tetragonal Sn2MgO3 (No. 129) (biaxially strained by -2.25% in the (001) plane, cell otherwise fixed) was studied in rev-vdW-DF2, where its E_strain equals 13.28 meV atom⁻¹ and its average of the two in-plane principal stresses (tension taken as positive) equals -5.293 GPa.

body-centered cubic magnesium metal was studied in LDA, where its volume per atom equals 21.5 Å³/atom. As measured, Mg (P63/mmc) has a volume of 23.79 Å³/atom (diffraction).

Within PET-OMat-S+D3(BJ) (machine-learned potential), tetragonal BST 50/50 (No. 123) (P4/mmm atomic arrangement with 67% mixed pairs) is found to have a volume per atom of 12.4 Å³/atom.

Within LDA, triclinic MgTiS3 (No. 1) (+2.25% shear, axes [100] and [010]) is found to have an E_strain of 0.965 meV atom⁻¹ and a τ of 0.756 GPa.

high quartz (silicon dioxide) (ε_biax = +0.8% in the (0001) plane) was studied in PBE+D3, where its calculated smallest direct gap equals 5.858 eV. Measurements on unstrained SiO2 (P42/mnm) find an optical gap of 8.75 eV (single crystal, 290 K, optical absorption threshold).

Within PET-OMAD-S (machine-learned potential), monoclinic ordered In0.8Al0.2Sb (No. 8) is found to have a bulk modulus K of 41 GPa.

Within GFN1-xTB (tight binding), hexagonal WMo2SnSe8 (No. 187) (remark: doubtful: it relaxed to a cell whose proportions differ from the given one's by over 8%; without LO-TO splitting) is found to have a highest phonon wavenumber at q = 0 (without LO–TO splitting) of 292 1/cm.

Within PBE, In10GaSn (C2) is found to have a lattice parameter a of 11.54 Å, a unit cell dimension b of 5.754 Å, a c lattice constant of 10.24 Å, a ρ of 6.849 g/cm^3, a mean NN distance of 3.309 Å and an interaxial angle β in the conventional cell of 107.6 degrees.

monoclinic CaZrCo4Si4 (No. 12) (uniaxial [010] strain of -2.25%) was studied in PBEsol, where its volume per atom equals 13.6 Å³/atom.

Within PBE+D2, trigonal SiNb2N3 (No. 164) (remark: doubtful: it includes the strain energy of another functional's geometry) is found to have a formation energy of -0.81 eV atom⁻¹.

orthorhombic CoAuSi2 (No. 31) was studied in r²SCAN (remark: doubtful: it includes the strain energy of another functional's geometry), where its formation energy equals -0.03 eV atom⁻¹.

Within MACE-MPA-0 (machine-learned potential), monoclinic Hf4AuCu (No. 12) (ε_biax = -2% in the (001) plane) is found to have a volume per atom of 19.2 Å³/atom.